Simulation summary

formula & space group & system & observed & theory & total magnetic moment per atom [μ_B/atom] \\
\hline
Ti$_{2}$Mn$_{2}$CSi$_{2}$ & I4/mmm & on the lattice of Mn2Zr2CSi2 & - & PBEsol+SOC & 0.3 \\
Mn2Se3 & R-3 & - & - & HSEsol & 0.0 \\
HfFe$_{2}$SrO$_{6}$ & P$\bar{6}$m2 & - & - & GGA-PBEsol & 1.0 \\
B2 MnNi & Pm$\bar{3}$m & - & - & r²SCAN & 2.4 \\
zinc pyrovanadate & C2/c & - & - & PBE+U & 0.0 \\
Cr$_{2}$Zr$_{2}$CN$_{3}$ & Imm2 & spins ferromagnetic & - & vdW-DF-C09 & 0.1 \\
HMnOBr & Cmc2$_{1}$ & - & - & r²SCAN & 0.0 \\
SnCr$_{2}$NiO$_{6}$ & R3 & +1.5% biaxial strain in the (11-20) plane & - & AK13 & 0.4 \\
Al$_{2}$Pt$_{2}$CoCrTi$_{2}$ & Pmmm & +1.5% uniaxial strain along [100] & - & GGA-PBEsol & 0.1 \\
Cd$_{2}$Co$_{2}$AuRhTa$_{2}$ & P$\bar{4}$m2 & - & - & r²SCAN & 0.2 \\
CoPt & Pnma & - & CoPt (P4/mmm): saturation moment per atom 1.2 μB (magnetization) & r²SCAN+SOC & 1.2 \\
MnCu$_{2}$AgSe$_{4}$ & P1 & - & - & HSE & 0.2 \\
Co8Fe4AlSi3 & Pm-3m & - & - & GGA-PBEsol & 1.3 \\
HgCo$_{2}$RhSc$_{4}$ & R$\bar{3}$m & +1.2% biaxial strain in the (0001) plane & - & HSE & 0.3 \\
SnAuCo$_{2}$ & P4/mmm & - & - & PBEsol+SOC & 0.3 \\
L12 Pd$_{3}$Cr & Pm$\bar{3}$m & +0.8% biaxial strain in the (001) plane & - & r²SCAN+rVV10 & 0.0 \\